DFT results

Task: estimate the DFT-PBEsol result for Fe5Co2PtNi2 (space group P4/mmm).
Answer: a 2.931 Å, c-axis lattice parameter 13.37 Å, D$_{calc}$ 10.26 g cm⁻³ and average nearest-neighbour interatomic distance 2.443 Å

Q: What does DFT (r2SCAN) give for MnMg$_{2}$As$_{2}$O$_{8}$ (space group P2$_{1}$/c, #14)?
A: The net magnetic moment μ is 0.00 μB/atom.

Task: estimate the rVV10 result for TaMo$_{2}$TiO$_{8}$ (space group Pmm2, #25).
Answer: V/N 11.9 A^3/atom

Task: estimate the DFT-PBEsol result for BiGa$_{2}$Se$_{4}$ (space group P4/nnc, #126).
Answer: V/N 26.6 A^3/atom

Q: What does PET-MAD-S 1.6 (machine-learned potential) give for silicon(IV) sulfide (space group P4$_{2}$/nmc, #137) (remark: doubtful: it includes the strain energy of another functional's geometry)?
A: The energy per atom referenced to the I$\bar{4}$2d structure is 39.21 meV atom⁻¹.

Task: estimate the PET-MAD-S 1.6 (machine-learned potential) result for Cd$_{2}$LiRbCl$_{6}$ (space group P4/mmm, #123) (pressurized to 3 GPa).
Answer: V/N 25.9 A^3/atom

Q: What does DFT-PBE give for SnSi$_{2}$C$_{3}$ (space group Imm2, #44)?
A: The ΔE$_{f}$ is 0.58 eV/atom.

Q: What does DFT-PBEsol give for anatase TiO2 (space group I41/amd) (+1% biaxial strain in the (001) plane)?
A: The V/N is 11.4 A^3/atom.
Experiment gives unstrained TiO2 (I41/amd) a volume of 11.36 Å³/atom (diffraction).

Q: What does DFT-PBEsol give for InTiScC (space group P$\bar{6}$m2, #187)?
A: The D$_{calc}$ is 5.668 g cm⁻³, the average nearest-neighbour interatomic distance is 2.393 Å, the a is 3.191 Å, the c-axis lattice parameter is 14.60 Å and the mean distance d$_{avg}$ of the 3 nearest atoms from the Ti site is 2.111 Å.

Task: estimate the PW91 result for IrSrBaO$_{4}$ (space group I4mm, #107) (sheared by +3% between the [110] and [001] axes).
Answer: density of states within about 0.2 eV of the Fermi energy 0.532 states/eV per atom

Task: estimate the DFT (LDA) result for SbTaC$_{2}$ (space group R3m, #160).
Answer: ΔE$_{f}$ 0.68 eV/atom

Q: What does SevenNet-l3i5 (machine-learned potential) give for Al$_{2}$CoCu (space group P4/mmm, #123) (remark: doubtful: it relaxed to a cell whose proportions differ from the given one's by over 8%)?
A: The V/N is 12.8 A^3/atom.

Task: estimate the DFT-PBE result for Y$_{2}$La$_{4}$O$_{9}$ (space group C2/m, #12) (pressurized to 5 GPa) (remark: doubtful).
Answer: harmonic average of the effective mass of holes over crystal directions 1.824 m_e

Q: What does DFT-PBE give for CdSc$_{3}$C (space group Pm$\bar{3}$m, #221) (remark: without LO-TO splitting)?
A: The highest optical phonon frequency at Γ is 373 1/cm.

Q: What does DFT-PBE give for WMoO6 (space group Cmm2) (at 6 GPa)?
A: The computed band gap E$_{g}$ is 1.07 eV.

Task: estimate the BLYP result for HfAlCrN$_{3}$ (space group I4mm, #107).
Answer: net magnetic moment μ 0.43 μB/atom

Task: estimate the PET-OMat-S (machine-learned potential) result for Fe$_{3}$LaB$_{4}$O$_{12}$ (space group R32, #155) (-0.75% (0001) biaxial strain) (remark: not the ground state).
Answer: V/N 10.5 A^3/atom
In experiments on unstrained Fe3LaB4O12 (R32), the volume is 10.09 Å³/atom (diffraction).

Task: estimate the DFT (LDA) result for tetranickel nitride (space group P$\bar{4}$3m, #215).
Answer: density of states within about 0.2 eV of the Fermi energy 0.866 states/eV per atom

Task: estimate the HSE06@PBE result for a sheet of gallium monosulfide (uniaxial strain of -0.8% parallel to the shortest primitive vector).
Answer: E$_{vac}$ − E$_{VBM}$ 6.79 eV

Task: estimate the revTPSS result for Fe2CoNi (space group P3m1).
Answer: density of states within about 0.2 eV of the Fermi energy 1.772 states/eV per atom and mean Fermi speed 2.120 10⁵ m/s

Task: estimate the DFT-PBEsol result for FeCoB2 (space group Pmn21).
Answer: net magnetic moment μ 0.28 μB/atom

Q: What does rVV10 give for PtSn$_{2}$S$_{3}$Se$_{3}$ (space group Cm, #8) (+1.6% (001) biaxial strain)?
A: The strain energy per atom is 4.480 meV atom⁻¹ and the mean biaxial stress (tension positive) is 1.853 GPa.

Q: What does SevenNet-l3i5 (machine-learned potential) give for titanium orthosilicate (space group P$\bar{3}$m1, #164)?
A: The V/N is 20.6 A^3/atom.

Task: estimate the hybrid DFT (HSE06) result for MoWV$_{2}$S$_{8}$ (space group P$\bar{6}$m2, #187).
Answer: net magnetic moment μ 0.17 μB/atom